Calculated properties

We ran PBE+U on Ni₃O₆Te (space group R3) and found that its calculated least direct gap is 1.92 eV. When it is measured, the optical gap is 2.6 eV (roughly, the onset of strong interband transitions, at 4.2 and 300 K, from optical transmittance, on a single crystal). When K₂Mo₃O₁₀ (space group C2/c) (after r2SCAN+rVV10 structural relaxation) is calculated with r²SCAN, the electronic permittivity is 3.26. When B2 CdTm is calculated with SCAN, the longitudinal speed of sound is 3.42 km/s, the transverse speed of sound is 1.85 km/s and the Debye temperature is 207 K. When B₂Fe₂O₅ (space group P-1) is calculated with PBE0 (remark: in its own antiferromagnetic order), the magnetic moment is 0.00 μB/atom. When Pb₂Pd (space group I4/mcm) is calculated with SCAN, the volume is 23.3 Å³/atom. As measured, Pb2Pd (I4/mcm) has a volume of 22.95 Å³/atom (diffraction). We ran vdW-DF3-opt2 on B27 BFe and found that its spin moment of Fe is 1.16 μB. As measured, BFe (Pnma) has an ordered moment of 1.1 μB (for Fe, 4 K, magnetisation). We ran rVV10 on MnO₃Si clinopyroxene and found that its isotropic shear modulus is 39.4 GPa, its isotropic Young's modulus is 102 GPa, its isotropic Poisson's ratio is 0.297, its elastic constant C11 is 126 GPa, its elastic constant C12 is 54.3 GPa and its elastic constant C13 is 60.1 GPa. We ran vdW-DF3-opt2 on NaAlGe (space group P4/nmm) and found that its formation energy is -0.22 eV/atom. We ran vdW-DF-cx on hcp Cd and found that its elastic constant C33 is 54.4 GPa, its elastic constant C44 is 17.4 GPa and its elastic constant C66 is 38.3 GPa. As measured, it has a C33 of 51.4 GPa (hcp, single crystal), a C44 of 18.5 GPa (hexagonal, single crystal, 293 K, isothermal) and a C66 of 37.4 GPa (hcp, single crystal, 298 K). We ran r²SCAN on scheelite-type INaO₄ (remark: of the electrons alone, at long wavelengths) and found that its refractive index is 1.73 and its birefringence is 0.0482. In the lab, it shows a refractive index of 1.705 (H0_4, tetragonal, at 589 nm, in the basal plane). When calcite-type CCoO₃ is calculated with PBE+D3 (remark: D3 may have made this false), the calculated band gap is 0.47 eV. When defect chalcopyrite CdGa₂S₄ (space group I-4) (structure from r2SCAN relaxation) is calculated with G0W0 from HSE06, the calculated band gap is 3.93 eV. Experiment gives it a band gap of 3.4 eV (indirect, optical absorption). When AgNbO₃ (space group Pbcm) is calculated with revPBE, the volume is 13.0 Å³/atom. As measured, AgNbO3 (Pbcm) has a volume of 12.15 Å³/atom (292 K, diffraction). We ran r²SCAN on LiN₃ (space group C2/m) and found that its isotropic shear modulus is 17.1 GPa, its isotropic Young's modulus is 44.9 GPa, its isotropic Poisson's ratio is 0.311, its elastic constant C11 is 73.2 GPa, its elastic constant C12 is 21.1 GPa and its elastic constant C13 is 15.4 GPa. When rock-salt AgCl (space group Fm-3m) is calculated with r2SCAN0, the elastic constant C33 is 68.4 GPa, the elastic constant C44 is 7.0 GPa and the elastic constant C66 is 7.0 GPa. In the lab, it shows a C44 of 6.2 GPa (295 K). When LaCoGe3 (space group I4mm) is calculated with vdW-DF2, the longitudinal speed of sound is 4.19 km/s, the transverse speed of sound is 2.34 km/s and the Debye temperature is 280 K. When Al₂H₂O₆Si (space group Pnma) is calculated with GGA-PBE, the volume is 8.4 Å³/atom. We ran vdW-DF-cx on KAsSe2 (space group Cc) and found that its formation energy is -0.59 eV/atom. We ran rev-vdW-DF2 on CoF2 (space group P42/mnm) and found that its lattice constant a is 4.680 Å and its lattice constant c is 3.202 Å. Measurements on it find a = 4.7, c = 3.19 Å (rutile). When CdCl₂ (space group R-3m) is calculated with HSE06+D3 (remark: the highest of several in any direction), the LO phonon at Γ is 239 cm⁻¹. When α-NiS is calculated with r2SCAN+D3 (remark: D3 may have made this false; in its own antiferromagnetic order), the magnetic moment is 0.00 μB/atom. When BNi₂ (space group I4/mcm) is calculated with BLYP, the volume is 9.2 Å³/atom. When it is measured, the volume is 8.82 Å³/atom (diffraction). We ran optB86b-vdW on tetragonal Si₂W and found that its bulk modulus is 221 GPa. Measurements on Si2W (I4/mmm) find a bulk modulus of 222 GPa. When Mn3Sn (space group P63/mmc) is calculated with optB86b-vdW, the bulk modulus is 123 GPa. Experiment gives it a bulk modulus of 64.5 GPa (hexagonal kagome, antiferromagnetic, single crystal, 300 K, resonant ultrasound spectroscopy).